DFT results

Cd2PI (P3m1), (11-20) surface, 4.3 Å film by PBEsol+D3 → theoretical Eg^dir 2.564 eV
TlCsClI (P4mm), (110) facet, 7.0 Å film by HSE06@PBE → theoretical Eg^dir 4.029 eV
2H-WS2 (P63/mmc) by optB88-vdW → theoretical Eg^dir 1.746 eV [expt.: smallest direct gap = 1.98 eV (300 K, A exciton transition energy, exciton binding not added)]
cesium triiodide (CsI3) (Pnma), (001) facet, 15.1 Å film by HSE06@PBE → theoretical Eg^dir 2.789 eV [expt.: bulk CsI3 (Pnma): band gap = 1.79 eV (single crystal)]
hafnium titanate (HfTiO4) (C2/m) by HSE06 → theoretical Eg^dir 5.089 eV
lithium scandate (LiScO2) (P41212), (001) facet, 6.6 Å film by HSE06 → theoretical Eg^dir 4.511 eV
Al3P2As (P3m1), (11-20) facet, 9.9 Å film by PBE → theoretical Eg^dir 1.091 eV
A-type scandium oxide, (0001) facet, 11.1 Å film by PBE → theoretical Eg^dir 4.038 eV [expt.: bulk Sc2O3 (Ia-3): band gap = 6.0 eV (approximate)]